Computed values

HISS gives rhombohedral Al3Co4Mn (R-3m) a calculated band gap of 0.00 eV.

r2SCAN gives the point defect Zn(In) in rhombohedral Cd3InO6Sc (R3m) (1-in-4 replacement) (remark: doubtful: the moment doesn't fit the electron count, so bands are partly filled on this k-mesh) a net spin magnetization integrated over the cell of 0.880 Bohr magnetons and a largest local spin magnetic moment μ_spin of 0.091 Bohr magnetons.

PET-MAD-S 1.6 (machine-learned potential) gives the (110) surface plane of NaCl-type ORa (16.0 Å slab) an E_surf of 0.47 J m⁻².

PBEsol gives hexagonal CaS2Y (P6_3/mmc) (remark: without LO-TO splitting) a top zone-centre optical mode of 299 cm^-1.

HSE06 gives Pb2Sn2Se3Te (Amm2) an average electron effective mass of 0.22 m_0.

HSEsol gives tetragonal Mg2SrZn2 (I4/mmm) a calculated band gap of 0.00 eV.

LDA gives a sheet of Hf2SSe3 (Pmn21) (1 layer) a calculated band gap of 0.52 eV. In experiments on bulk Hf2SSe3 (alloy, P-3m1), the band gap is 1.35 eV (300 K, optical absorption edge).

r2SCAN predicts that the point defect Si(Pb) in tetragonal O3PbTi (P4mm) (1-in-8 replacement) (remark: doubtful: the result may have an error that comes from the set-up or the analysis) has an average bond length at the dopant site (8 nearest neighbors) of 2.480 Å.

HSE06 gives the (110) surface of HfTi2AlN (Cmcm) (11.9 Å film) a calculated band gap of 0.00 eV.

r2SCAN gives the neutral point defect V(Zr) in cubic Ru2ScZr (Fm-3m) (32-atom supercell) a mean radial shift ⟨Δr⟩ of the defect's first neighbours (negative if inward) of 0.030 Å and a max. displacement of host atoms of 0.099 Å.

AM05 predicts that the point defect Pt(Pd) (site 1 of 3) in monoclinic Ca3La3Pd4 (C2) (1-in-12 replacement) (remark: doubtful: it includes the strain energy of another functional's geometry) has a ΔE_sub of -0.58 eV.

HSE12 predicts that the (010) surface plane of orthorhombic CoCrP (Pnma) (3.5 Å slab) has a magnetization M of 1.67 μB/atom.

r2SCAN gives the (10-10) surface plane of hexagonal Ca3In3Pt2 (P-62m) (12.7 Å slab) an avg. NN distance r_NN of 2.813 Å, an extent of the slab's atomic coordinates along the surface normal of 11.60 Å and a minimum interatomic distance of 2.693 Å.

PBEsol gives a neutral Co-on-Al antisite in Co2CuAl2 (I4/mmm) (25-atom cell, from the pure elements) an energy of formation of 0.91 eV.

PBEsol gives rhombohedral ordered Ba0.25Ca0.75Al2 (R3m) a D(E) averaged from about 0.4 eV below to about 0.4 eV above E_F of 0.516 states/eV per atom.

PBEsol gives monoclinic ordered Sr0.5Ca1.5PtCuAl4 (Cm) a calculated band gap of 0.00 eV.